| Compound | Space group | Case | measured | Method | Remark | Result |
|---|---|---|---|---|---|---|
| orthorhombic BaO₃Ti | - | neutral Ti vacancy, under -1.6% of biaxial strain in the (001) plane, 30-atom cell | - | RPBE | - | total spin moment per cell 3.985 μ_B; largest atomic spin magnetic moment 0.393 μ_B |
| fcc Ir | Fm-3m | neutral C interstitial, 27-atom cell, from the pure elements | - | PW91 | doubtful: it includes the strain energy of another functional's geometry | E_f 3.47 eV |
| ferroelectric LiNbO₃ | - | - | formation enthalpy -1342 kJ/mol (rhombohedral, powder, 298 K, oxide melt solution calorimetry with thermochemical cycle) | DFT (r2SCAN) | doubtful: it includes the strain energy of another functional's geometry | enthalpy of formation -2.79 eV per atom |
| ordered Si₀.₂₅Ge₀.₇₅O₂ | P1 | - | - | MACE-MPA-0 (machine-learned potential) | - | SiO₂–GeO₂ mixing energy (P1 endmembers as reference) 8.528 meV per atom |
| In4GaAs5 | Cm | neutral In vacancy (site 1 of 4), 30-atom cell, from the pure elements | - | DFT (r2SCAN) | doubtful | E_f 3.69 eV |
| Ge₂PdPt₃Si₂ | Pm | - | - | vdW-DF-cx | doubtful: it includes the strain energy of another functional's geometry | Pt₂GeSi–Pd₂GeSi mixing energy (Pmn21 endmembers as reference) -11.77 meV per atom |
| MgTe₃Zn₂ | Cm | neutral Mg vacancy (site 1 of 2), 36-atom cell | - | rev-vdW-DF2 | - | calculated largest spacing between adjacent energy levels near the Fermi level 1.127 eV; calculated E_gap (HOMO-LUMO) 0.000 eV |
| TiSnS4 | P-3m1 | Ta substituting for Ti, 1 in 4 | - | DFT-LDA | - | calculated E_gap (HOMO-LUMO) 0.000 eV |